[PET-OMAD-S (machine-learned potential)] In2PAs (Pmn21): cell volume per atom = 26.8 Å^3/atom
[PET-OMAD-S (machine-learned potential)] A15 V3Pb: cell volume per atom = 15.2 Å^3/atom [experiment: volume 15.04 Å³/atom (diffraction)]